First-principles data

* Co1 Ni4 Si10 in R$\bar{3}$m: MACE-MPA-0 (machine-learned potential) arithmetic mean of the Voigt and Reuss shear moduli 55.77 GPa, E$_{VRH}$ 151.1 GPa, C$_{11}$ 255.5 GPa, C$_{12}$ 136.8 GPa, C$_{13}$ 127.8 GPa, C$_{33}$ 265.5 GPa
* Ag1 Br1 Cl1 Na1 in R3m: MACE-MPA-0 (machine-learned potential) mean atomic volume 24.8 Å³ per atom
* As2 S1 Zr2 in P6$_{3}$/mmc: PET-MAD-S 1.6 (machine-learned potential) mean atomic volume 22.2 Å³ per atom
* copper metasilicate (CuSiO$_{3}$) in Pmn2$_{1}$: PBE+D3(BJ) unit-cell parameter a 2.847 Å, unit-cell edge length c 9.566 Å, ρ 3.804 g/cm³, mean nearest-neighbor separation 1.667 Å, minimum first-shell distance around Cu 1.804 Å, maximum distance from Cu to its first-shell neighbors 1.860 Å
* Cu2 O24 P6 Te1 Ti3 in R3, -3% biaxial strain in the (0001) plane: r²SCAN energy relative to the unstrained structure 10.35 meV/atom, avg. in-plane stress (+ = tension) -3.775 GPa
* Bi1 Sb1 Se2 Te1, 2D sheet: r²SCAN electron affinity χ 4.73 eV
* C-type lutetium pyrosilicate, +2% biaxial strain in the (001) plane: HSE06@PBE theoretical bandgap 6.34 eV [expt.: unstrained Lu2Si2O7 (C2/m): optical gap 7.15 eV (10 K, exciton peak in synchrotron VUV luminescence excitation)]
* Ge1 O7 Sc2 Ti1 in Cmc2$_{1}$: GGA-PBE mean atomic volume 11.2 Å³ per atom
* Ag4Cl3Br in P4/mmm: GGA-PBEsol unit-cell parameter a 3.375 Å, unit-cell edge length c 13.46 Å, ρ 6.692 g/cm³, mean nearest-neighbor separation 2.908 Å
* Ge1 Hf1 Si3 Ta1 in Cm: PET-OMat-S (machine-learned potential) formation energy from the elements -0.37 eV atom⁻¹
* ordered Ba$_{0.5}$Sr$_{0.5}$ZrO$_{3}$ in P4/mmm, at 6 GPa: LDA (remark: doubtful) reciprocal of the direction-averaged inverse hole effective mass 1.151 mₑ
* ordered Hg$_{0.5}$Mg$_{0.5}$S$_{0.75}$Se$_{0.25}$ in P3m1: r²SCAN conduction-band effective mass 0.13 mₑ
* ordered Cd$_{0.25}$Zn$_{0.75}$S in P$\bar{4}$3m: PET-MAD-S 1.6 (machine-learned potential) arithmetic mean of the Voigt and Reuss shear moduli 27.98 GPa, E$_{VRH}$ 74.13 GPa, C$_{11}$ 93.32 GPa, C$_{12}$ 59.04 GPa, C$_{44}$ 38.87 GPa
* O6 Sc2 Sn1 Zn1 in P$\bar{6}$m2: HSE06 theoretical lowest direct band-gap energy E$_{dir}$ 1.843 eV
* Au1 Mn2 Zn1 in P4/mmm: WC DOS near E$_{F}$ (about ±0.4 eV) 0.678 states/eV per atom, maximum local spin moment 3.603 Bohr magnetons
* Ge2 Ni1 Pt1 in Pmn2$_{1}$, -1% biaxial strain in the (001) plane: r²SCAN mean atomic volume 14.9 Å³ per atom
* ThCr2Si2-type LaCo$_{2}$P$_{2}$, spins alternating (100) planes: GGA-PBEsol ρ 6.847 g/cm³, mean nearest-neighbor separation 2.373 Å
* ThCr2Si2-type BaCo$_{2}$As$_{2}$: GGA-PBEsol electronic density of states at the Fermi level N(E$_{F}$) 0.902 states/eV per atom, spin polarization P close to the Fermi level 29.52 %, maximum local spin moment 0.300 Bohr magnetons
* Co1 Ni1 Si4 in R$\bar{3}$m, +0.75% uniaxial strain along [11-20]: optB88-vdW (remark: doubtful: it includes the strain energy of another functional's geometry) energy relative to the unstrained structure -0.600 meV/atom
* NaCl-type erbium monosulfide, +2.4% uniaxial strain along [001], other dimensions held: GGA-PBE (remark: not the ground state) mean nearest-neighbor separation 2.785 Å, minimum first-shell distance around S 2.785 Å, maximum distance from S to its first-shell neighbors 2.852 Å
* Na2MnNb2O7 in Cmcm: PBE+U net magnetic moment μ 0.00 μB/atom
* CdZn4O5 in Imm2: GGA-PBEsol theoretical lowest direct band-gap energy E$_{dir}$ 0.257 eV
* Al1 As2 B1 in I2$_{1}$2$_{1}$2$_{1}$: HSE06@PBE theoretical lowest direct band-gap energy E$_{dir}$ 1.536 eV
* aluminum nitride (AlN) in P$\bar{6}$m2: HSEsol theoretical lowest direct band-gap energy E$_{dir}$ 2.726 eV [expt.: AlN (F-43m): smallest direct gap 5.93 eV (film, spectroscopic ellipsometry)]